First-principles data

r2SCAN meta-GGA run on Rb2CuCrCl6 (space group P-3m1), all spins aligned parallel finished: maximum local spin moment = 2.732 Bohr magnetons
LAK run on lead iron tantalate (Pb2FeTaO6) (space group Pmm2), +1% uniaxial deformation along [001] (remark: not the ground state) finished: maximum local spin moment = 4.156 Bohr magnetons; vs experiment: unstrained Pb2FeTaO6 (alloy, R3m): ordered moment = 3.08 μB (for Fe, 10 K, neutron powder diffraction)
HSEsol run on CdCr2VO6 (space group R3), +1% uniaxial deformation along [11-20] finished: maximum local spin moment = 2.613 Bohr magnetons
DFT (PBEsol) run on Rb3FeO4 (space group I4/mmm) finished: maximum local spin moment = 2.893 Bohr magnetons
HSE06 hybrid DFT run on KGdSSe (space group R3m) finished: maximum local spin moment = 6.867 Bohr magnetons
PBEsol+SOC run on C6H18Cr2N12 (space group R-3) finished: maximum local spin moment = 2.910 Bohr magnetons, largest single-atom μ_orb (magnitude) = 0.025 Bohr magnetons
r2SCAN meta-GGA run on YUO4 (space group P4/mmm), under biaxial strain of +2.4% in the (001) plane, other dimensions fixed finished: maximum local spin moment = 0.992 Bohr magnetons, energy difference ΔE with respect to the unstrained lattice = 23.42 meV atom⁻¹, mean in-plane stress σ∥ (positive = tensile) = 11.76 GPa
PBEsol+SOC run on Na2ScCrO4 (space group P2/m) finished: maximum local spin moment = 2.777 Bohr magnetons, largest single-atom μ_orb (magnitude) = 0.031 Bohr magnetons
HSE06 hybrid DFT run on Tl2FeFCl3 (space group Immm) (remark: not the ground state) finished: maximum local spin moment = 3.571 Bohr magnetons
HSE06 hybrid DFT run on Sc3FeO6 (space group Cmc21), ferromagnetic configuration finished: maximum local spin moment = 4.057 Bohr magnetons
r2SCAN meta-GGA run on Pd9NiAg2 (space group P4/mmm), (001)-plane biaxial strain: -3% (remark: doubtful: the k-mesh, or the interpolation on it, may be too coarse) finished: maximum local spin moment = 1.057 Bohr magnetons
r2SCAN meta-GGA run on FeGaO4 (space group I41md), +0.8% biaxial strain in the (001) plane finished: maximum local spin moment = 2.301 Bohr magnetons, energy difference ΔE with respect to the unstrained lattice = 1.368 meV atom⁻¹, mean in-plane stress σ∥ (positive = tensile) = 2.842 GPa
HSE06 hybrid DFT run on copper(II) chromate (CuCrO4) (space group Cmcm), +1.6% uniaxial deformation along [100] finished: maximum local spin moment = 0.778 Bohr magnetons
r²SCAN50 run on Cs2InCrBr6 (space group Fm-3m) (remark: not the ground state) finished: maximum local spin moment = 3.159 Bohr magnetons
r2SCAN meta-GGA run on cerium vanadate (CeVO4) (space group C2/c), at the lattice parameters of CeNbO4 finished: maximum local spin moment = 0.866 Bohr magnetons
DFT (PBEsol) run on nickel tungstate (NiWO4) (space group P2/c), under biaxial strain of +2% in the (010) plane, other dimensions fixed finished: maximum local spin moment = 1.528 Bohr magnetons, median optical transition energy = 3.748 eV, energy difference ΔE with respect to the unstrained lattice = 9.422 meV atom⁻¹, mean in-plane stress σ∥ (positive = tensile) = 7.392 GPa; vs experiment: NiWO4 (P2/c): ordered moment = 2.25 μB (for Ni, by neutron diffraction, on a single crystal)
HSE06 hybrid DFT run on Sr2CoB2O6 (space group C2/m), (001)-plane biaxial strain: -1.5% finished: maximum local spin moment = 2.732 Bohr magnetons
HSE06 hybrid DFT run on gadolinium vanadate (GdVO4) (space group I41/amd), under biaxial strain of +1.5% in the (100) plane, other dimensions fixed finished: maximum local spin moment = 6.846 Bohr magnetons
DFT (PBEsol) run on Nd2AlNO3 (space group I4mm) finished: maximum local spin moment = 2.860 Bohr magnetons
OFR2 run on MgVO3 (space group Cmcm), (010)-plane biaxial strain: -3% finished: maximum local spin moment = 0.987 Bohr magnetons, median optical transition energy = 6.936 eV
r2SCAN meta-GGA run on NiPd5 (space group C2/m) finished: maximum local spin moment = 1.127 Bohr magnetons
PBEsol+U run on ilmenite-type MnGeO3 (space group R-3), -1.5% biaxial strain in the (0001) plane, other dimensions held finished: maximum local spin moment = 4.598 Bohr magnetons; vs experiment: MnGeO3 (R-3): ordered moment = 4.6 μB (for Mn, at 4.2 K, by neutron diffraction, on a powder)
HISS run on Cd2MnPN4 (space group Amm2), at the lattice parameters of Zn2MnPN4 finished: maximum local spin moment = 3.385 Bohr magnetons
optPBE-vdW run on Na2OsCl6 (space group R-3), -1% biaxial strain in the (0001) plane finished: maximum local spin moment = 1.451 Bohr magnetons, energy difference ΔE with respect to the unstrained lattice = 1.042 meV atom⁻¹, mean in-plane stress σ∥ (positive = tensile) = -0.459 GPa
HSE06 hybrid DFT run on BaNiTe2O8 (space group R-3), 120-degree spiral spin configuration finished: maximum local spin moment = 1.690 Bohr magnetons, magnetic energy difference E − E(FM start) = 0.587 meV per Ni atom
HSE06 hybrid DFT run on ordered MnS0.25Se0.75 (space group Amm2) (remark: not the ground state) finished: maximum local spin moment = 4.559 Bohr magnetons
DFT-LDA run on K2MnSe2 (space group Ibam) (remark: not the ground state) finished: maximum local spin moment = 4.313 Bohr magnetons
r2SCAN meta-GGA run on BaFeS2O8 (space group P-3m1), +1.5% uniaxial deformation along [0001] finished: maximum local spin moment = 3.598 Bohr magnetons, energy difference ΔE with respect to the unstrained lattice = 0.585 meV atom⁻¹, uniaxial stress σ (positive in tension) = 0.867 GPa
r2SCAN meta-GGA run on MgMnSe2 (space group P-4m2), at 3 GPa finished: maximum local spin moment = 4.286 Bohr magnetons
r²SCAN+rVV10 run on monoclinic sodium nickel oxide, (001)-plane biaxial strain: +0.75% finished: maximum local spin moment = 0.853 Bohr magnetons; vs experiment: unstrained NaNiO2 (monoclinic Jahn-Teller distorted layered structure, C2/m): ordered moment = 1 μB (powder, for Ni, neutron diffraction)
DFT (PBEsol) run on Cs3MoO8 (space group I-42m) finished: maximum local spin moment = 0.861 Bohr magnetons, median optical transition energy = 9.382 eV
DD-r²SCANH run on C8H28F6N2O4V2 (space group P-1) finished: maximum local spin moment = 1.102 Bohr magnetons